Rh6PtGa (C2/m, no. 12), neutral antisite gallium on the platinum sublattice (Ga_Pt), 32-site supercell
functional: HISS
density of electronic states g(E) within roughly 0.4 eV on either side of the Fermi level: 0.627 states/eV per atom

SrCaCr2O8 (I-4m2, no. 119), neutral oxygen vacancy defect (Vac_O) (site 2 of 2), 36-site supercell
functional: hybrid DFT (HSE06)
average outward movement of the atoms coordinating the defect site: 0.370 Å
largest host-atom relaxation distance: 0.392 Å

Fr2AgInCl6 (Fm-3m, no. 225), substitutional bromine impurity at the chlorine site (Br_Cl), 1/24 substitution
functional: r2SCANh
computed largest eigenvalue gap in the neighborhood of the Fermi level: 2.292 eV
computed E_gap (HOMO-LUMO): 2.292 eV

CaHgO2 (R-3m), (11-20) surface, 3.6 Å film
functional: DFT (r2SCAN)
electron affinity χ: 2.33 eV

MgOsO4, slab cut parallel to the (010) plane, thickness ≈ 13 Å, indexed as {110} in the underlying tetragonal cell, Se substituted for the outermost O
functional: DFT-PBEsol
mean NN distance: 1.952 Å
thickness excluding van der Waals radii: 13.97 Å
minimum distance d_min from a substitution site to any atom in the rest of the slab: 2.419 Å

In3Se2S2 (C2/m, no. 12), (110) surface, 3.7 Å thick film
functional: DFT-PBEsol
surface energy σ: 0.41 J m-2

InBi2Te4 (R-3m, no. 166), neutral antisite tellurium on the indium sublattice (Te_In), 28-site supercell
functional: r2SCAN+D3(BJ)
density of electronic states g(E) within roughly 0.4 eV on either side of the Fermi level: 0.333 states/eV per atom

paolovite (Pd2Sn), (010) surface, 6.5 Å thick film
functional: BLYP
remark: doubtful
density of electronic states g(E) within roughly 0.2 eV on either side of the Fermi level: 0.604 states/eV per atom

Si2Se, atomically thin sheet
functional: HISS
VBM depth below vacuum: 5.54 eV

Sr2Au4ZnAl3 (C222, no. 21), substitutional platinum impurity at the gold site (Pt_Au) (site 1 of 3), 1/12 substitution
functional: DFT-PBEsol
substitutional energy: -0.70 eV

Fe6Co, (11-20) film, about 10 Å thick ({321} on the underlying cubic axes)
functional: DFT-PBEsol
density of electronic states g(E) within roughly 0.2 eV on either side of the Fermi level: 0.974 states/eV per atom
spin polarization near the Fermi level: -6.86 %
maximum local spin moment: 2.746 μ_B

Hf3Ti2Ge3 (P6_3/mcm, no. 193), neutral titanium vacancy defect (Vac_Ti), 32-site supercell
functional: v2-sregTM
density of electronic states g(E) within roughly 0.4 eV on either side of the Fermi level: 0.596 states/eV per atom

Na3AlF6 (P21/c), Pb substituting for Al, 1 in 4
functional: BEEF-vdW
net spin magnetisation per cell: 1.003 μ_B
maximum local spin moment: 0.339 μ_B

Bi4Ta2O11 (P-1, no. 2), substitutional zirconium impurity at the tantalum site (Zr_Ta) (site 1 of 2), 1/4 substitution
functional: hybrid DFT (HSE06)
computed largest eigenvalue gap in the neighborhood of the Fermi level: 2.656 eV
computed E_gap (HOMO-LUMO): 0.889 eV
net spin magnetisation per cell: 1 μ_B
maximum local spin moment: 0.194 μ_B

V5S4 (I4/m, no. 87), substitutional tin impurity at the vanadium site (Sn_V) (7-fold site), 1/15 substitution
functional: BLYP
density of electronic states g(E) within roughly 0.4 eV on either side of the Fermi level: 0.731 states/eV per atom

cubic trizirconium tetranitride, substitutional rhodium impurity at the zirconium site (Rh_Zr), 16.7% Rh substitution
functional: DFT (r2SCAN)
⟨dNN⟩ (dopant site, 8-fold coordination): 2.324 Å
relative change in volume per atom: 1.705 %

MgLaPd (P-62m, no. 189)
functional: mBEEF
remark: doubtful: it includes the strain energy of another functional's geometry
formation enthalpy: -0.74 eV/atom

Cd4HgS2Te2Se (Cm, no. 8)
functional: PET-OMAD-S (machine-learned potential)
formation enthalpy: -0.43 eV/atom

CrMnAl2 (P4mm, no. 99), (110) surface, 10.2 Å thick film
functional: DFT (r2SCAN)
density of electronic states g(E) within roughly 0.2 eV on either side of the Fermi level: 0.624 states/eV per atom

Au2Ag3Zn6 (C2/m, no. 12), (100) surface, 12.5 Å thick film
functional: hybrid DFT (HSE06)
remark: doubtful: it includes the strain energy of another functional's geometry
surface energy σ: 0.76 J m-2

ZrRu2Sn (Fm-3m, no. 225), substitutional aluminum impurity at the tin site (Al_Sn), 1/8 substitution
functional: r2SCAN+SOC
density of electronic states g(E) within roughly 0.4 eV on either side of the Fermi level: 0.267 states/eV per atom

delafossite silver indium oxide
functional: LAK
computed largest eigenvalue gap in the neighborhood of the Fermi level: 0.965 eV
computed E_gap (HOMO-LUMO): 0.965 eV
measured: band gap = 2.05 eV (3-layer polytype, powder, diffuse reflectance)

Rb2NaMnF6 (I4/mmm, no. 139), (100) surface, 8.8 Å thick film
functional: HISS
net magnetic moment μ: 0.40 Bohr magnetons per atom

Li2Ba2SbBi (P-6m2), (11-20) surface, 7.4 Å film
functional: hybrid DFT (HSE06)
electron affinity χ: 2.95 eV

Pt4Al5In (Cm, no. 8)
functional: mTASK
density of electronic states g(E) within roughly 0.4 eV on either side of the Fermi level: 0.164 states/eV per atom

Sc3GeN (P4/mbm, no. 127), (101) surface, 3.5 Å thick film
functional: DFT-PBEsol
VBM depth below vacuum: 2.82 eV

Ca2CuO3 (dicalcium cuprate) (Immm, no. 71), substitutional hydrogen impurity at the oxygen site (H_O) (next to 1 Cu), 3.7% H substitution
functional: HISS
remark: doubtful: the cell isn't fully relaxed
density of electronic states g(E) within roughly 0.4 eV on either side of the Fermi level: 0.066 states/eV per atom

Na2PbMnCl6 (R3, no. 146)
functional: r2SCAN+rVV10
maximum local spin moment: 4.557 μ_B

LaCrP2O8 (P-3, no. 147), neutral phosphorus vacancy defect (Vac_P), 36 atoms per supercell, pure elements as reference
functional: DFT (r2SCAN)
remark: doubtful: two programs disagree under PBEsol
defect formation enthalpy ΔHf: 11.46 eV

Zn8SeTe7 (Cm, no. 8), neutral tellurium vacancy defect (Vac_Te) (site 2 of 5), 32 atoms per supercell, pure elements as reference
functional: DFT (LDA)
remark: doubtful: it includes the strain energy of another functional's geometry
defect formation enthalpy ΔHf: 3.39 eV

Ru6RhAl7 (P4/mmm, no. 123), substitutional nickel impurity at the ruthenium site (Ni_Ru) (site 3 of 3), 8.33% Ni substitution
functional: DFT-PBEsol
density of electronic states g(E) within roughly 0.4 eV on either side of the Fermi level: 0.613 states/eV per atom

MgCd2SSe2 (Imm2, no. 44), substitutional antimony impurity at the selenium site (Sb_Se), 1/10 substitution
functional: DFT (LDA)
remark: doubtful: it includes the strain energy of another functional's geometry
substitutional energy: 2.56 eV